HSE06 under pressure (with r2SCAN+rVV10's cells and pressures) gives Ag2Te4IBr (C2) a volume deformation potential a$_{V}$ of the HSE06 gap of 4.22 eV and a derivative of the minimum direct HSE06 bandgap with respect to ln V of 3.06 eV.

DFT (PBE) gives MgF$_{2}$ (magnesium difluoride) (Im$\bar{3}$m) a formation energy from the elements of -3.38 eV/atom. In the lab, MgF2 (P42/mnm) shows a formation enthalpy of -3.8959 eV/atom (298 K).

r2SCAN+rVV10 predicts that Pb$_{2}$Ni$_{5}$O$_{12}$ (lead nickel oxide) (P2/m) has a magnetization M of 0.00 μB per atom.

r2SCAN meta-GGA gives Y$_{2}$MgGeO$_{6}$ (P2$_{1}$/c) a calculated bandgap energy of 5.70 eV.

r2SCAN meta-GGA predicts that BaCdAsF (P4/nmm) has a volume per atom of 23.5 Å³/atom.

r2SCAN+rVV10 predicts that Ca2Mn2SnGe (P4mm) has a magnetization M of 0.00 μB per atom.

r2SCAN meta-GGA predicts that Ta$_{3}$Ni$_{4}$Be$_{3}$Si$_{2}$ (tantalum nickel beryllium silicide) (C2/m) has a volume per atom of 11.7 Å³/atom.

r2SCAN+U predicts that CrGeNbO$_{6}$ (P4$_{2}$nm) has a density ρ of 5.58 g/cm^3.

GLLB-SC predicts that kyawthuite (bismuth antimonate) has a calculated ΔE$_{g}$ (smallest vertical gap minus band gap, GLLB-SC) of 0.16 eV.

r2SCAN meta-GGA gives BaPbTi$_{2}$O$_{6}$ (barium lead titanium oxide) (I4mm) a density ρ of 6.83 g/cm^3, an energy above the lowest-energy combination of other phases of 5 meV atom⁻¹ and a cohesive energy (E$_{coh}$) of 6.10 eV/atom.

G0W0@r2SCAN, before the exciton predicts that layered antiperovskite Li$_{7}$O$_{2}$Br$_{3}$ has a calculated fundamental gap from G0W0 without electron–hole interaction of 7.12 eV.

G0W0@r2SCAN gives LiAlSiS$_{4}$ (I$\bar{4}$) a smallest vertical quasi-particle gap at the G₀W₀ level with an r²SCAN reference of 5.11 eV and a difference between the direct and fundamental band gaps (G0W0 from r2SCAN) of 0.03 eV.

r2SCAN+rVV10 gives Na5AuSb2 (R-3m) a density ρ of 4.30 g/cm^3, an energy above the lowest-energy combination of other phases of 11 meV atom⁻¹ and a cohesive energy (E$_{coh}$) of 2.41 eV/atom.

r2SCAN meta-GGA predicts that KFeMo$_{2}$O$_{8}$ (potassium iron molybdenum oxide) (P$\bar{3}$m1) has a magnetization M of 0.00 μB per atom.

r2SCAN meta-GGA predicts that Zr$_{5}$MnAl$_{3}$ intermetallic (P6$_{3}$/mcm) has a maximum magnetic moment on an individual atom of 4.25 μB, a net magnetization of 0.00 T, an abs(P(E$_{F}$)) of 0.0 % and an E(lowest non-FM order) − E(FM) of -100 meV per magnetic atom.

r2SCAN meta-GGA gives Mn$_{3}$Zn intermetallic (Cmcm) a maximum magnetic moment on an individual atom of 3.80 μB, a net magnetization of 0.76 T, an abs(P(E$_{F}$)) of 4 % and an E(lowest non-FM order) − E(FM) of -132 meV per magnetic atom.

HSE06 hybrid DFT gives LiFe$_{3}$O$_{5}$ (lithium iron oxide) (P1) a calculated direct gap E$_{g}$^dir of 4.00 eV.

r2SCAN meta-GGA predicts that LiMnRhGa intermetallic (F$\bar{4}$3m) has a formation energy from the elements of -0.51 eV/atom.

HSE06+D3 predicts that C$_{4}$O$_{2}$S$_{4}$ (P2$_{1}$/c) has a volume per atom of 16.5 Å³/atom. Experiment gives it a volume of 17.27 Å³/atom (293 K, diffraction).

DFT (PBE) predicts that TlFe$_{2}$S$_{3}$ (thallium iron sulfide) (Cmcm) has a volume per atom of 22.3 Å³/atom. In experiments on TlFe2S3 (Cmcm), the volume is 22.03 Å³/atom (diffraction).

r2SCAN meta-GGA gives SrCuNpN3 (Cmcm) a volume per atom of 14.5 Å³/atom.

HSEsol predicts that SrCaP$_{2}$Se$_{6}$ (Pc) has a volume per atom of 25.3 Å³/atom.

optB86b-vdW predicts that ZnRe$_{2}$O$_{8}$ (zinc perrhenate) (P$\bar{3}$m1) has a volume per atom of 16.0 Å³/atom.

HSE06 hybrid DFT gives CdP$_{4}$ (cadmium tetraphosphide) (P2$_{1}$/c) a calculated direct gap E$_{g}$^dir of 1.21 eV. Experimentally, it has a band gap of 1.0 eV (monoclinic).

r2SCAN meta-GGA gives Cs2Te (P42/mnm) a formation energy from the elements of -1.12 eV/atom. Experimentally, Cs2Te (Pnma) has a formation enthalpy of -363 kJ/mol (at 298.15 K, by solution calorimetry).

r2SCAN+D4 gives 1T'''-moly disulfide a frequency of the lowest Γ-point optical mode of -3 cm^-1 and a frequency of the highest optical mode at the Γ point (LO–TO splitting included) of 476 cm^-1.

r2SCAN meta-GGA gives WNiSi (tungsten nickel silicide) (Cmcm) a density ρ of 12.36 g/cm^3, an energy above the lowest-energy combination of other phases of -76 meV atom⁻¹, a cohesive energy (E$_{coh}$) of 6.18 eV/atom and an electronic DOS g(E$_{F}$) of 0.42 per eV per atom.

r2SCAN meta-GGA gives Mg$_{3}$IrO$_{6}$ (magnesium iridium oxide) (R$\bar{3}$) a formation energy from the elements of -2.07 eV/atom.

r2SCAN+rVV10 gives cobalt(II) chromite spinel a volume per atom of 10.2 Å³/atom. Experiment gives it a volume of 10.34 Å³/atom (diffraction).

r2SCAN meta-GGA predicts that Pt2ZrSi (Cmcm) has a volume per atom of 16.1 Å³/atom.

r2SCAN meta-GGA gives BaSrTiReO$_{6}$ (P4/nmm) a density ρ of 7.32 g/cm^3, an energy above the lowest-energy combination of other phases of 14 meV atom⁻¹, a cohesive energy (E$_{coh}$) of 6.19 eV/atom and an electronic DOS g(E$_{F}$) of 0.09 per eV per atom.

derived from r2SCAN and from the RPA on formation and cohesion (on PBEsol's orbitals) gives B2 TiOs (Pm$\bar{3}$m) a shift in formation energy E$_{f}$ on going from DFT to RPA of 0.09 eV/atom.